DFT results

r²SCAN run on Fe-Co-Ni compound Fe5Co3Ni2 (Cmmm, No. 65) (remark: doubtful: it includes the strain energy of another functional's geometry) finished: formation energy = -0.03 eV per atom
GGA-PBE run on fcc cobalt metal finished: bulk modulus = 216 GPa; vs lab value: bulk modulus 182 GPa (300 K)
r²SCAN run on Heusler AlMn2V (remark: doubtful) finished: magnetic moment = 0.69 μB per atom; vs lab value: saturation moment per atom 0.475 μB (4.2 K, magnetisation)
GGA-PBEsol run on half-Heusler ErAuSn (F-43m) finished: volume = 24.6 Å³ per atom; vs lab value: volume 24.02 Å³/atom (diffraction)
GGA-PBE run on ordered Hf0.25Zr0.75O2 (Pmmm, No. 47), in the unit cell of HfTi3O8 finished: mean distance to the nearest neighbour = 2.002 Å, mean distance from the Zr site to its 6 nearest neighbours = 2.013 Å
PBE+D3(BJ) run on lithium gallium disulfide (LiGaS2) (R3m, No. 160) (remark: doubtful: it includes the strain energy of another functional's geometry) finished: formation energy = -1.01 eV per atom
GGA-PBE run on tin(IV) oxide (SnO2) (R32, No. 155) finished: formation energy = -1.28 eV per atom; vs lab value: SnO2 (rutile, P42/mnm): formation enthalpy -2.006 eV/atom
GGA-PBE run on Ti-Fe compound TiFe3 (P4/mmm, No. 123) (remark: doubtful) finished: formation energy = -0.20 eV per atom